r2SCAN+D3(BJ) gives TaW₃S₄Te₄ [Pm, monoclinic] a ΔHf of -0.56 eV atom⁻¹.
DFT-PBEsol predicts that YAu₄Ga [Cmmm, orthorhombic] has a cell volume per atom of 19.1 A^3/atom.
DFT-r2SCAN gives ordered In₀.₅Ga₀.₅S₀.₅Se₀.₅ [Pmn2₁, orthorhombic] (+2% biaxial strain in the (001) plane, other dimensions held) a strain energy per atom of 3.118 meV per atom and a mean biaxial stress (tension positive) of 1.108 GPa.
MACE-MPA-0+D3(BJ) (machine-learned potential) predicts that rhombohedral lanthanum aluminum oxide (remark: doubtful: the cell is unstable against strain in DFT) has a polycrystalline shear modulus in the Voigt-Reuss-Hill approximation of 106.4 GPa, a Young's modulus (Voigt–Reuss–Hill average) of 270.1 GPa, an elastic stiffness coefficient c11 of 341.9 GPa, an elastic stiffness coefficient c12 of 139.3 GPa, an elastic stiffness coefficient c13 of 99.96 GPa and an elastic stiffness coefficient c33 of 394.9 GPa. When it is measured, the C11 is 337 GPa (Brillouin scattering and ultrasound), the C12 is 151 GPa (Brillouin scattering and ultrasound), the C13 is 93 GPa (Brillouin scattering and ultrasound) and the C33 is 411 GPa (Brillouin scattering and ultrasound).
DFT-HSE06 gives ordered In₀.₅Ga₀.₅P₀.₂₅As₀.₇₅ [Cmm2, orthorhombic] (P1 order with 67% unlike pairs) an energy relative to the Cmm2 ordering of 0.511 meV per atom.
optB86b-vdW predicts that ordered Cs₂Cd₀.₅Zn₀.₅Sn [C2/m, monoclinic] has a harmonic average of the effective mass of holes over crystal directions of 0.586 m_0.
DFT-PBEsol predicts that Ag₂Fe₂TiSe₆ [P3̄1m, trigonal] has a ΔHf of -0.36 eV atom⁻¹.
HSE06+D3(BJ) predicts that C₁₂H₁₂S₄ [P2₁/c, monoclinic] has a cell volume per atom of 10.1 A^3/atom. Experimentally, it has a volume of 10.66 Å³/atom (296 K, diffraction).
DFT-PBEsol gives PtAgF₆ [R3̄, rhombohedral] (+3% uniaxial strain along [1-100], other dimensions held) a DOS within ~0.2 eV of EF of 0.996 states/eV per atom, a strain energy per atom of 0.529 meV per atom and a uniaxial stress (tension positive) of 0.955 GPa.
optB86b-vdW gives C₁₈H₁₂CuS₁₂ [P1̄, triclinic] a computed energy gap of 0.00 eV.
DFT-HSE06 predicts that Mg₄CdHgS₆ [P1, triclinic] (on the lattice of Mg4CdHgSe6) has an electron band mass of 0.24 m_0.
DFT-PBEsol predicts that Co₃PtNi₂ [P3m1, trigonal] has a cell volume per atom of 11.5 A^3/atom.